First-principles data

HSE06+D3 gives Hf3PtS8 (hafnium platinum sulfide) (space group P-3m1) a calculated band-gap energy of 1.61 eV.

hybrid DFT (HSE06) predicts that LaIr2Ga2 (space group P4/nmm) has a calculated band-gap energy of 0.00 eV.

hybrid DFT (HSE06) predicts that Sn8Se5STe2 (space group F222) has a calculated band-gap energy of 0.00 eV.

DFT (LDA) gives MnTl2FCl3 (space group Immm) (remark: not the ground state) a calculated band-gap energy of 0.68 eV.

HSE12 predicts that Lu3CP (space group Cmcm) has a calculated band-gap energy of 0.00 eV.

PBEsol+DMFT predicts that a sheet of SnMoS4 (+0.8% biaxial strain in its plane) has a calculated band-gap energy of 0.00 eV.

WC predicts that the Sc-Bi compound ScBi (space group Pm-3m) has a calculated band-gap energy of 0.00 eV.

hybrid DFT (HSE06) gives Zr2N2O (space group I4/mmm) (+3% biaxial strain in (100), no Poisson relaxation) a calculated band-gap energy of 2.77 eV.

optPBE-vdW predicts that TiZnCu2S2Se2 (space group Aem2) has a calculated band-gap energy of 0.00 eV.

DFT (PBEsol) gives VPd7Ge2 (vanadium palladium germanide) (space group I4/mmm) a calculated band-gap energy of 0.00 eV.

revM06 predicts that H4NiO2I2 (space group Pmna) (at 2.5 GPa) has a calculated band-gap energy of 4.18 eV.

DFT (r2SCAN) gives C9H8INO2S (space group P-1) a calculated band-gap energy of 2.92 eV.

PBE0 predicts that MgTiO3 (magnesium titanium oxide) (space group P4mm) (using the MgHfO3 cell parameters) has a calculated band-gap energy of 4.79 eV. In experiments on unstrained MgTiO3 (geikielite, R-3), the band gap is 3.7 eV.

HSE12 gives AlGa2NAs2 (space group P-3m1) (using the In2AlNAs2 cell parameters) a calculated band-gap energy of 0.00 eV.

hybrid DFT (HSE06) predicts that the Ru-Ag-Cu-Ni compound Ru6Ag6CuNi3 (space group Fmm2) has a calculated band-gap energy of 0.00 eV.

B3LYP gives CdHgSSe (space group Ima2) a calculated band-gap energy of 1.13 eV.

PBEsol+D3(BJ) gives P (space group Pa-3) (at 1.5 GPa) a calculated band-gap energy of 0.00 eV. When P (black phosphorus (orthorhombic), Cmce) at ambient pressure is measured, the band gap is 0.33 eV (4.4 K, scanning tunneling spectroscopy).

HSE06@PBE predicts that ordered Mg0.5Cd0.5Se (space group R-3m) has a calculated band-gap energy of 1.37 eV.

TPSSh predicts that Cd3MgS2Se2 (space group R3m) (+3% biaxial strain in (0001), no Poisson relaxation) has a calculated band-gap energy of 0.97 eV.

HISS predicts that Fr2AsOF5 (space group I4mm) has a calculated band-gap energy of 6.11 eV.

hybrid DFT (HSE06) gives Ga6PAs5 (space group C2) (+3% uniaxial strain along [100]) a calculated band-gap energy of 1.27 eV.

DFT (LDA) gives ZrTiPd2Si2 (zirconium titanium palladium silicide) (space group P-4m2) (P-4m2 ordered phase, 100% dissimilar pairs) a calculated band-gap energy of 0.77 eV.

LDA+U+SOC predicts that K2UO4 (potassium uranium oxide) (space group I4/mmm) has a calculated band-gap energy of 2.07 eV.

rMS-RPBEl gives the Zr-Cu-Ga-Pd compound Zr8Cu2GaPd (space group P422) a calculated band-gap energy of 0.00 eV.